Computed values

## diaspore (aluminum oxyhydroxide) (Pnma, #62)
r2SCAN+rVV10 results
atomic volume: 7 Å3/atom
expt.: volume = 7.38 Å³/atom (diffraction)

## InZnIO6 (P321, #150)
r2SCAN+rVV10 results
atomic volume: 12 Å3/atom